Simulation summary

ZrMo3S8 (Imm2), -1% biaxial strain in the (010) plane by GFN1-xTB (tight binding) (remark: doubtful: it relaxed to a cell whose proportions differ from the given one's by over 8%) -> computed Eg 0.08 eV
RbAg2TlSe2 (P-3m1) by r2SCAN meta-GGA -> θD from the mean sound velocity 172.2 K
Ag2CdGeTe3S (Cm), Cm order with 67% unlike pairs by DFT (PBEsol) -> atomic volume 28.7 Å^3/atom
chalcopyrite CuGaSe2, -0.8% biaxial strain in the (110) plane by r2SCAN meta-GGA -> atomic volume 21.6 Å^3/atom [measured: unstrained CuGaSe2 (I-42d): volume 21.76 Å³/atom (293 K, diffraction)]
RbAlAsH (P63mc) by vdW-DF3-opt1 -> elastic modulus C33 53.02 GPa, elastic modulus C44 24.33 GPa, Hill-averaged Poisson ratio 0.233, longitudinal wave speed cL in a polycrystal 4.489 km s⁻¹, polycrystalline transverse sound velocity 2.649 km s⁻¹, θD from the mean sound velocity 308.1 K
Sr3SnTe4 (Pmm2) by PET-OMat-S (machine-learned potential) -> atomic volume 37.1 Å^3/atom
CoRh4 (I4/m) by SevenNet-0 (machine-learned potential) -> formation enthalpy 0.03 eV atom⁻¹
HfIrCu (Cmcm) by OFR2 -> atomic volume 15.8 Å^3/atom
C4Br4S3 (P-1) by r²SCAN+D3(BJ) -> low-frequency dielectric constant 4.5
LiCuIn2Se2S2 (C2) by PET-OMAD-S+D3(BJ) (machine-learned potential) -> Voigt–Reuss–Hill shear modulus 16.92 GPa, aggregate Young's modulus Y (VRH) 45.96 GPa, Hill-averaged Poisson ratio 0.358, longitudinal wave speed cL in a polycrystal 3.958 km s⁻¹, polycrystalline transverse sound velocity 1.861 km s⁻¹, θD from the mean sound velocity 221.9 K
GeSi7 (P-4m2) by DFT (PBEsol) -> atomic volume 20.4 Å^3/atom
FeCo2InN (P4/mmm) by OFR2 -> net magnetization 0.79 μB/atom